Within PBEsol, CeMgSn (001) in #62 is found to have a surface energy γ of 1.0 J/m2. Experimentally, CaPtO3 (Cmcm) has a volume of 11.40 Å³/atom (diffraction). CaPtO3 in Cmcm was studied in HSE06, where its average volume per atom equals 11 Å³/atom.